DFT results

When GeOV₂ (Cmmm, orthorhombic) is calculated with revTPSS, the calculated VBM–CBM gap is 0.00 eV.
When α-germanium monosulfide (-2% uniaxial strain along [010]) is calculated with HSE06@PBE, the calculated minimum vertical band gap is 1.697 eV. Measurements on unstrained GeS (Pnma) find a smallest direct gap of 1.59 eV (single crystal, 295 K, photoreflectance).
When S₃SeTeZn₅ (C222₁, orthorhombic) is calculated with GGA-PBEsol, the CBM effective mass is 0.13 m_e.
When CdMg₆Se₈Zn (Cmmm, orthorhombic) is calculated with GGA-PBEsol (remark: doubtful: it includes the strain energy of another functional's geometry), the ΔEf is -1.05 eV per atom.
When YSc2Ga2N5 (R-3m) is calculated with GGA-PBEsol, the lowest optical phonon frequency at Γ (imaginary shown as negative) is 76.22 cm-1.
When As₂In₃P (Imm2, orthorhombic) is calculated with PBE0 (remark: doubtful: it includes the strain energy of another functional's geometry), the energy relative to the C2 ordering with 50% unlike pairs is 0.074 meV/atom.
We ran GGA-PBE on a 2D form of SnTaTe₄ and found that its vacuum work function is 4.95 eV.
When H₂KLiS₂ (P4̄m2, tetragonal) is calculated with GGA-PBEsol, the mass per unit volume is 1.612 g/cm^3, the mean nearest-neighbor separation is 1.886 angstrom, the length of lattice vector a is 5.519 angstrom, the c-axis length is 3.794 angstrom and the mean radius of the first coordination shell around the sulfur site is 1.361 angstrom.
When GeSiAs2O (Cc) (-2.4% biaxial strain in the (100) plane) is calculated with PET-MAD-S 1.6 (machine-learned potential), the cell volume per atom is 19.9 Å³ per atom.
When HfIr₂ (Fd3̄m, cubic) is calculated with DFT-LDA, the total DOS at the Fermi energy is 0.850 states/eV per atom, the Hill-averaged shear modulus GH is 153.1 GPa, the modulus of elasticity (Hill average) is 394.5 GPa, the C11 is 471.4 GPa, the C12 is 229.8 GPa and the C44 is 179.5 GPa.
We ran r²SCAN+D3(BJ) on moschelite (mercury(I) iodide) (at 1 GPa) and found that its volumetric change is -5.306 %.
When ScTaO4 (P-4m2) is calculated with GGA-PBE, the cell volume per atom is 10.8 Å³ per atom.
When diamond cubic silicon is calculated with GGA-PBE, the ν_VRH is 0.216, the empirical-model Hv is 9.380 GPa, the longitudinal acoustic velocity (polycrystalline average) is 8.686 km s⁻¹, the transverse elastic wave velocity in the polycrystal is 5.228 km s⁻¹ and the Debye temperature from elastic constants is 628.7 K. Experimentally, it has a Poisson's ratio of 0.28 (diamond cubic, 300 K, (100) orientation), a Vickers hardness of 11.7 GPa (175 g load), a longitudinal speed of sound of 8.43 km/s (approximate, anisotropic), a transverse speed of sound of 5.84 km/s and a Debye temperature of 625 K (diamond type).
When Cd₂SSe (P4/mmm, tetragonal) is calculated with SevenNet-0 (machine-learned potential), the ΔEf is -0.48 eV per atom.
We ran PET-OMat-S (machine-learned potential) on Ca₂ISb (P3m1, trigonal) and found that its C11 is 42.07 GPa, its C12 is 14.86 GPa, its C13 is 14.78 GPa, its C33 is 48.19 GPa and its C44 is -0.02 GPa.
We ran GGA-PBE on Cu₇Ni (Cmmm, orthorhombic) (at 8 GPa) and found that its average DOS within approximately ±0.2 eV of the Fermi level is 0.366 states/eV per atom.
We ran DFT-LDA on CMoSnTi (Pmm2, orthorhombic) (at 1.5 GPa) and found that its cell volume per atom is 16.7 Å³ per atom.
When MoN₂Zr (R3̄m, rhombohedral) is calculated with GGA-PBEsol (remark: doubtful: it includes the strain energy of another functional's geometry), the ΔEf is -1.18 eV per atom.
We ran GGA-PBE on a 2D form of Se₆Sn₂Ti (+1.5% uniaxial strain along a shortest lattice vector) and found that its length of lattice vector a is 3.771 angstrom, its lattice parameter b is 19.82 angstrom, its mean nearest-neighbor separation is 2.656 angstrom, its vertical height h between the lowest and highest atoms is 3.196 angstrom, its shortest Sn–neighbor distance in the first coordination shell is 2.709 angstrom and its d_max from Sn to its first coordination shell is 2.769 angstrom.
When cubic calcium tin oxide is calculated with GGA-PBE, the Hill-averaged shear modulus GH is 82.86 GPa, the modulus of elasticity (Hill average) is 209.6 GPa, the C11 is 291.6 GPa, the C12 is 76.70 GPa and the C44 is 69.58 GPa. When CaSnO3 (Pnma) is measured, the shear modulus is 88 GPa (powder, ultrasonic interferometry).
When HgPbSe₂ (P4/mmm, tetragonal) (at 1.5 GPa) is calculated with DFT-LDA, the average DOS within approximately ±0.2 eV of the Fermi level is 0.248 states/eV per atom and the mean magnitude of the group velocity on the Fermi surface is 7.216 10⁵ m/s.
When PbSi2 (Cm) (on the lattice of SnSi2) is calculated with SCAN, the average DOS within approximately ±0.4 eV of the Fermi level is 0.152 states/eV per atom.
We ran PET-OMAD-S (machine-learned potential) on AgO₆W₂ (Fm3̄m, cubic) (remark: without LO-TO splitting) and found that its highest Γ-point phonon frequency is 964 cm-1.
When CN₃Nb₂V₂ (Cm, monoclinic) (-3% uniaxial strain along [001], other dimensions held) is calculated with GGA-PBE, the average DOS within approximately ±0.2 eV of the Fermi level is 0.466 states/eV per atom, the energy relative to the unstrained structure is 14.52 meV/atom and the tension-positive uniaxial stress is -15.99 GPa.
When arsenic(III) chloride (P2₁2₁2₁, orthorhombic) is calculated with HSE06@PBE, the calculated minimum vertical band gap is 5.282 eV.
We ran GGA-PBE on A15 V3Ge (Pm-3n) and found that its cell volume per atom is 13.5 Å³ per atom. In experiments on it, the volume is 13.65 Å³/atom (diffraction).
When RuPb2 (Pnnm) (on the lattice of RuSb2) is calculated with GGA-PBEsol, the mean nearest-neighbor separation is 2.578 angstrom and the ⟨dNN⟩ (Pb site, 6-fold coordination) is 2.880 angstrom.
We ran r²SCAN+D3(BJ) on silver aluminum oxide (Pna2₁, orthorhombic) (at 8 GPa) and found that its calculated minimum vertical band gap is 1.646 eV.
We ran PBE0@PBE on MgO₄Zn₃ (Cm, monoclinic) and found that its calculated minimum vertical band gap is 3.757 eV. When Mg0.25Zn0.75O (alloy, wurtzite, P63mc) is measured, the band gap is 3.8 eV (film, 300 K, optical absorption).
When boron arsenide (P6̄m2, hexagonal) is calculated with rev-vdW-DF2 (remark: doubtful), the c-axis length is 7.374 angstrom.
We ran HSE06@PBE on MoO₆W (P2₁/m, monoclinic) (-3% uniaxial strain along [001]) and found that its calculated VBM–CBM gap is 2.70 eV.
When chromium monophosphide (P6₃/mmc, hexagonal) is calculated with GGA-PBEsol, the mass per unit volume is 5.799 g/cm^3, the mean nearest-neighbor separation is 2.299 angstrom, the length of lattice vector a is 3.037 angstrom, the c-axis length is 5.947 angstrom and the ⟨dNN⟩ (P site, 6-fold coordination) is 2.299 angstrom. In experiments on CrP (MnP type, Pnma), the density is 5.46 g/cm³ (powder, direct density measurement).